DFT results

According to DFT-LDA, a two-dimensional crystal of PbZnO2 (P4mm) (number of layers: 2) (remark: doubtful) has an ionization energy of 4.42 eV.

According to MACE-MPA-0+D3(BJ) (machine-learned potential), In at the Se position in magnesium diselenite (Pbcn) (1/8 substitution) has a substitution energy of 0.10 eV.

At the DFT (PBE) level, the neutral Si vacancy (site 2 of 2) in Sn3GeSi2N8 (Pm) (28 atoms per supercell, pure elements as reference) (remark: doubtful) shows a defect formation energy of 10.32 eV.

At the DFT (r2SCAN) level, the (010) facet of calcium fluoride (Pmc2_1) (film 16.7 angstroms in thickness) shows a surface energy of 0.79 J/m2. In the lab, CaF2 (Fm-3m) shows a surface energy of 0.45 J/m² (experimental).

According to DFT-LDA, the (110) surface of RuNiAl2 (P4/mmm) (6.3 Å film) has a work function of 4.89 eV.

According to r²SCAN+rVV10, MoSeTe (Cm) has a hole mass (harmonic mean over directions) of 1.357 m_e.

At the PBE+D3(BJ) level, Sb substituting for Se (site 2 of 3) in W2Mo2S5Se3 (P3m1) (11.1% Sb) shows a calculated widest gap near the Fermi level of 0.604 eV and a calculated gap between filled and empty levels of 0.000 eV.

At the optB88-vdW level, Pb at the Sb position in hexagonal GST (1/8 substitution) (remark: doubtful: it includes the strain energy of another functional's geometry) shows a substitution energy of -0.53 eV.

At the DFT (r2SCAN) level, a neutral Sb-on-As antisite (site 2 of 2) in Al2AsSb (C222) (24 atoms per supercell, pure elements as reference) (remark: doubtful: it includes the strain energy of another functional's geometry) shows a defect formation energy of 0.92 eV.

According to rev-vdW-DF2, a two-dimensional crystal of CrNbSe4 (Pmn2_1) (number of layers: 2) has a density of states within about 0.2 eV of the Fermi level of 0.434 states/eV per atom, a spin polarisation near the Fermi level of 9.39 % and a largest spin moment on one atom of 2.470 μB.

According to rSCAN, the (001) facet of lithium scandate (P4_12_12) (film 6.6 angstroms in thickness) has an electron affinity of 1.44 eV.

At the MACE-MPA-0 (machine-learned potential) level, Ti5RuAl10 (P4mm) shows a shear modulus (Hill average) of 71.46 GPa, a Young's modulus (Hill average) of 181.4 GPa, an elastic constant C11 of 185.0 GPa, an elastic constant C12 of 106.0 GPa, an elastic constant C13 of 98.39 GPa and an elastic constant C33 of 202.3 GPa.

According to revTPSS, a neutral Mg vacancy (site 3 of 3) in Mg5Zn2O7 (C2/m) (42-atom cell, from the pure elements) (remark: doubtful: it includes the strain energy of another functional's geometry) has a defect formation energy of 7.75 eV.

According to DFT (PBE), the neutral Mg vacancy in magnesium oxide (Fm-3m) (supercell of 54 atoms, under magnesium-rich conditions) (remark: doubtful: it includes the strain energy of another functional's geometry) has a defect formation energy of 7.97 eV.

At the PET-OMat-S (machine-learned potential) level, Co2Ni2AsP3 (Pmm2) (remark: doubtful: the cell and its end members may not have kept one structure) shows an energy of mixing from CoNiAs2 and CoNiP2 in the Pmma structure of 8.428 meV/atom.

According to r²SCAN+D3(BJ)-ATM, a neutral Mg-on-Ag antisite in YAgMg (P31m) (27 atoms per supercell, pure elements as reference) (remark: doubtful: it includes the strain energy of another functional's geometry) has a defect formation energy of 0.14 eV.

At the DFT (PBEsol) level, PdNi (R-3m) shows a density of states within about 0.4 eV of the Fermi level of 1.472 states/eV per atom, a spin polarisation near the Fermi level of -60.51 % and a largest spin moment on one atom of 0.803 μB.

According to DFT (PBE), Ni2PtPd3Si3 (Amm2) (remark: doubtful: it includes the strain energy of another functional's geometry) has an energy of mixing from PtPdSi and NiPdSi in the Amm2 structure of 23.05 meV/atom.

According to DFT-LDA, the (0001) facet of α-gallium(III) oxide (R-3c) (film 6.7 angstroms in thickness) has an electron affinity of 4.40 eV. Experiment gives Ga2O3 (β) an electron affinity of 4 eV (bulk).

According to DFT (PBE), Pb at the Al position in CoCuAl (F-43m) (1/8 substitution) (remark: doubtful) has a net spin moment of the cell of 5.855 μB.

At the PBE+D3(BJ) level, MoSSe (P-6m2) shows a calculated widest gap near the Fermi level of 0.662 eV and a calculated gap between filled and empty levels of 0.662 eV. In experiments on MoSSe (Janus 1H monolayer, P3m1), the optical gap is 1.75 eV (monolayer, 77 K, photoluminescence).

At the PBE+D3(BJ) level, Sn at the Nb position in SbNbS4 (P-6m2) (1/4 substitution) shows a substitution energy of 3.45 eV.

At the DFT (PBE) level, NiCuAg (Cmcm) shows a volume of 13.6 Å³/atom.

At the rev-vdW-DF2 level, a two-dimensional crystal of boron nitride (Fmm2) (number of layers: 5) shows a cleavage energy of 0.32 J/m2.